Calculated properties

[hybrid DFT (HSE06)] ordered Sn0.25Si0.75 [No. 115], uniaxial [100] strain of -2.4%: calculated smallest direct gap = 0.794 eV
[GW (G₀W₀@LDA)] zinc-blende AlAs [F-43m], -0.75% biaxial strain in the (110) plane: calculated smallest direct gap = 2.593 eV; vs experiment: unstrained AlAs (zincblende, F-43m): smallest direct gap 3.0 eV
[hybrid DFT (HSE06)] cubic CdTe [No. 216], +2.25% (111) biaxial strain, out-of-plane dimension fixed: calculated smallest direct gap = 1.195 eV; vs experiment: unstrained CdTe (F-43m): band gap 1.5 eV (bulk)
[B3PW91] half-Heusler TiPdSn [No. 216]: calculated smallest direct gap = 2.176 eV
[HSE06@PBE] vacancy-ordered double perovskite Cs2SnCl6: calculated smallest direct gap = 4.029 eV; vs experiment: optical gap 4.53 eV (powder, diffuse reflectance)
[B3LYP] SnSi5 [I-4m2]: calculated smallest direct gap = 1.601 eV
[HSE06+D3(BJ)] cristobalite-type BAsO4, under 10 GPa: calculated smallest direct gap = 6.739 eV
[GW (G₀W₀@PBE)] YScGa2N4 [No. 99], at the lattice parameters of YScIn2N4: calculated smallest direct gap = 0.525 eV
[DFT-PBEsol] spinel Mg2GeO4, under biaxial strain of +0.75% in the (001) plane: calculated smallest direct gap = 3.160 eV; vs experiment: Mg2GeO4 (spinel, Fd-3m): optical gap 5.1 eV (film, spectroscopic ellipsometry)
[GW (G₀W₀@PBEsol)] TiPdSi [No. 216], at the lattice parameters of HfPdSi: calculated smallest direct gap = 1.690 eV
[hybrid DFT (HSE06)] BeSnS2 [P3m1]: calculated smallest direct gap = 1.246 eV
[DFT (LDA)] ordered Sc0.5Al0.5N [No. 160], uniaxial strain ∥ [1-100]: +1.6%, transverse dimensions constant: calculated smallest direct gap = 3.052 eV
[PBEsol+SOC] zinc-blende AlSb, uniaxial [001] strain of +1.5%: calculated smallest direct gap = 1.163 eV; vs experiment: unstrained AlSb (zincblende, F-43m): smallest direct gap 2.32 eV (77 K, optical)
[DFT-PBE] LiScS2 [No. 166], uniaxial strain ∥ [1-100]: +2.25%, transverse dimensions constant: calculated smallest direct gap = 2.328 eV
[HSE06@PBE] fergusonite LaNbO4: calculated smallest direct gap = 5.785 eV; vs experiment: optical gap 4.35 eV (from a fit that allows for excitons, at an unstated temperature, by diffuse reflectance, on a powder)
[GW (G₀W₀@PBE)] rock-salt LiBr [No. 225], under 15 GPa: calculated smallest direct gap = 8.167 eV; vs experiment: LiBr (Fm-3m) at ambient pressure: band gap 7.6 eV
[DFT-PBEsol] delafossite CuInO2 [R-3m], at 9 GPa: calculated smallest direct gap = 0.909 eV
[PBE0@PBE] fluorite CdF2 [Fm-3m]: calculated smallest direct gap = 6.445 eV; vs experiment: smallest direct gap 8.4 eV
[GW (G₀W₀@PBE)] Mg3NF3 [No. 221], under biaxial strain of +1.2% in the (111) plane: calculated smallest direct gap = 6.197 eV
[r2SCAN+D3(BJ)] ordered In0.5Al0.5N [No. 26], at the lattice parameters of GaAlN2: calculated smallest direct gap = 2.580 eV; vs experiment: In0.5Al0.5N (alloy, wurtzite, P63mc): optical gap 2.56 eV (film, sputtered on sapphire, degenerate n-type 10^20-10^21 cm-3, Burstein-Moss shifted)
[hybrid DFT (HSE06)] cubic perovskite CsCaF3 [Pm-3m], at 4 GPa: calculated smallest direct gap = 9.691 eV
[DFT (LDA)] 2H-SnS2 [P-3m1], at 4.5 GPa: calculated smallest direct gap = 1.266 eV; vs experiment: SnS2 (CdI2 type (C6), P-3m1) at ambient pressure: smallest direct gap 2.88 eV (direct transition, optical absorption)
[DFT-PBE] 2H-SiC [P63mc], -0.75% biaxial strain in the (10-10) plane: calculated smallest direct gap = 3.933 eV; vs experiment: unstrained SiC (3C, F-43m): smallest direct gap 5.8 eV (X5v-X1c critical point transition, assigned with band calculation, reflectivity)
[hybrid DFT (HSE06)] zinc-blende ZnSe [F-43m], -2.4% uniaxial strain along [001]: calculated smallest direct gap = 2.465 eV; vs experiment: unstrained ZnSe (F-43m): band gap 2.7 eV (bulk)